First-principles data

Within r2SCAN, Cs2Sn2O3 (space group R-3m) is found to have a m<sub>h</sub>* along the heaviest direction of 0.33 m₀, a hole density-of-states effective mass of 0.29 m₀, an energy separation between the highest and second-highest valence bands at the VBM k-point of 2.16 eV and a minimum energy spacing between the highest and second-highest valence bands near the band edge of 2.07 eV.
Hg<sub>7</sub>Ga<sub>2</sub>H<sub>2</sub>Te<sub>9</sub> (space group Amm2, orthorhombic) was studied in r²SCAN+D4, where its crystallographic density D<sub>x</sub> equals 7.00 g/cm^3 and its formation energy with respect to competing phases equals 60 meV atom⁻¹.
Within PBEsol, Lu3ZnC (space group Pm-3m) is found to have a ΔE<sub>f</sub> of -0.29 eV atom⁻¹.
B2 ScRu was studied in r²SCAN+rVV10, where its mean atomic volume equals 16.1 Å^3/atom. As measured, ScRu (Pm-3m) has a volume of 16.43 Å³/atom (diffraction).
Within r²SCAN+rVV10 with independent particles and r²SCAN+rVV10's gap, InGaS<sub>2</sub> (indium gallium sulfide) (space group P2<sub>1</sub>/m, monoclinic) is found to have an ε<sub>∞</sub> (IPA) of 6.87 and a polarization anisotropy of the absorption onset of 1.32 eV.
MgSbO(BO<sub>3</sub>) (space group Pnma, orthorhombic) was studied in HSE06, where its theoretical band gap E<sub>g</sub> equals 4.66 eV.
MgIn3 (space group Pm-3m) was studied in r2SCAN, where its ρ(300 K) equals 8.6 uOhm cm.
Within r²SCAN+rVV10, La<sub>2</sub>SiBr<sub>2</sub> (space group P2<sub>1</sub>/m, monoclinic) is found to have a net magnetization of 0.00 μ_B/atom.
NH4B9N9(BF3)(B2F7) (space group P1) was studied in r2SCAN, where its net magnetization equals 0.00 μ_B/atom.
Within PBEsol, CaBC (space group P-6m2, hexagonal) is found to have a crystallographic density D<sub>x</sub> of 3.44 g/cm^3 and a DOS at the Fermi level of 0.26 per eV per atom.
intermetallic Sc<sub>4</sub>Pd<sub>3</sub>Pt (space group Im-3m, cubic) (wavelength: 633, thickness: 10) was studied in PBEsol, from the optical spectrum, where its Drude plasma frequency equals 6.27 eV.
Within DD-r²SCANH with spin-orbit coupling, CuAl<sub>2</sub>Te<sub>3</sub>I (space group Cm, monoclinic) is found to have a theoretical band gap E<sub>g</sub> of 2.21 eV.
Within r²SCAN+rVV10, Cs<sub>2</sub>(NH<sub>2</sub>)F (space group Cm, monoclinic) is found to have a mean atomic volume of 20.6 Å^3/atom.
Within r2SCAN, In<sub>4</sub>Ge<sub>5</sub>Se<sub>4</sub>Br<sub>2</sub> (space group R-3m, rhombohedral) (element: Ge) is found to have an average Ge 3d5/2 screening shift of 0.27 eV.
Within r²SCAN, of the electrons alone, YAgS<sub>2</sub> (yttrium silver sulfide) (space group I4<sub>1</sub>md, tetragonal) is found to have a refr. index of 2.615 and an optical anisotropy Δn of 0.125.
Rb<sub>2</sub>Pb<sub>2</sub>O<sub>3</sub> (rubidium lead oxide) (space group R32, rhombohedral) was studied in a calculation of effective masses (r²SCAN on HSE06's structure, without spin-orbit coupling), where its lowest hole effective mass in any crystal direction equals 0.37 m₀, its m<sub>h</sub>* along the heaviest direction equals 0.55 m₀, its energy separation between the highest and second-highest valence bands at the VBM k-point equals 1.35 eV, its closest approach in energy of the next band to the lowest conduction band in the vicinity of the CBM equals 0.00 eV and its minimum energy spacing between the highest and second-highest valence bands near the band edge equals 1.25 eV.
Cr<sub>3</sub>Al<sub>2</sub>Si<sub>4</sub> (chromium aluminum silicide) (space group C2, monoclinic) was studied in r2SCAN, where its ΔE<sub>f</sub> equals -0.21 eV atom⁻¹.
LiSb3O4Br2 (space group P1) was studied in G0W0@r²SCAN (with r²SCAN's spin-orbit coupling added), where its smallest direct bandgap in single-shot GW (G₀W₀) with spin–orbit effects equals 4.17 eV and its smallest vertical gap minus band gap by single-shot GW including spin-orbit effects equals 0.33 eV.
Within linear response in PBEsol, Tc<sub>2</sub>OsC (technetium osmium carbide) (space group P-6m2, hexagonal) is found to have an electron-phonon coupling parameter λ<sub>el</sub>-ph of 0.38.
Within r2SCAN, MoTcRh2 (space group Pmm2) is found to have a crystallographic density D<sub>x</sub> of 11.74 g/cm^3, a cohesive energy of the solid of 5.92 eV atom⁻¹ and a DOS at the Fermi level of 0.547 per eV per atom.
Co<sub>3</sub>RuAs<sub>12</sub> (cobalt ruthenium arsenide) (space group R-3, rhombohedral) was studied in a learned potential, Reuss's bound at 300 K, on a structure that the potential relaxed and DFT didn't, where its MLFF Reuss bound on the bulk modulus at T = 300 K equals 121.9 GPa.
Within HSE06, BiCdO<sub>2</sub>Br (space group I4mm, tetragonal) is found to have a theoretical smallest valence-to-conduction band separation at the same k-point of 2.92 eV.
Within a learned potential, on a structure that the potential relaxed and DFT didn't, Ba<sub>2</sub>PbSb<sub>2</sub> (barium lead antimonide) (space group Immm, orthorhombic) is found to have a volume after relaxation with a machine-learning interatomic potential instead of DFT of 35.71 Å^3/atom, a MLIP formation energy (MLIP-relaxed structure, no DFT relaxation) of -0.917 eV atom⁻¹ and a MLIP energy above competing phases (MLIP-relaxed structure, no DFT relaxation) of 25 meV atom⁻¹.
Within r2SCAN, intermetallic Pt<sub>3</sub>Al<sub>4</sub> (space group P4/mmm, tetragonal) is found to have a net magnetization of 0.00 μ_B/atom.
NaTl<sub>3</sub>Se<sub>4</sub> (sodium thallium selenide) (space group I422, tetragonal) was studied in r²SCAN+rVV10, where its ΔE<sub>f</sub> equals -0.52 eV atom⁻¹.
intermetallic Ti<sub>2</sub>NbIn (space group P4/mmm, tetragonal) was studied in r2SCAN, where its mean atomic volume equals 18.3 Å^3/atom.
Within r²SCAN+rVV10, K<sub>2</sub>HgSe<sub>2</sub> (potassium mercury selenide) (space group Pbam, orthorhombic) is found to have a crystallographic density D<sub>x</sub> of 4.57 g/cm^3, a formation energy with respect to competing phases of -25 meV atom⁻¹ and a cohesive energy of the solid of 2.59 eV atom⁻¹.
Within r2SCAN, YRu<sub>2</sub>As<sub>2</sub> (yttrium ruthenium arsenide) (space group I4/mmm, tetragonal) is found to have a r2SCAN resistivity of a square wire of width 8 nm at 300 K of 27.2 uOhm cm.
Within r2SCAN, intermetallic SrPd<sub>2</sub>Ga<sub>2</sub> (space group I4/mmm, tetragonal) is found to have a flat-surface absorptance averaged over the solar spectrum of 29 %, a localised surface plasmon Q factor (−ε<sub>1</sub>/ε<sub>2</sub>) for 633 nm light of 1.10, a R(633 nm) of 71 % and a daylight transmittance at a film thickness of 10 nm of 46 %.
Within r2SCAN, CuPt$_{2}$B (space group Cmcm, no. 63) is found to have a net magnetization of 0.00 μ_B/atom.
Rh<sub>2</sub>Si (rhodium silicide) (space group Pnma, orthorhombic) was studied in r2SCAN, where its mean atomic volume equals 13.1 Å^3/atom.
Within r2SCAN, CaY<sub>2</sub>O<sub>3</sub>Te (space group P4<sub>2</sub>/mnm, tetragonal) is found to have an electron effective mass m* of 1.99 m₀.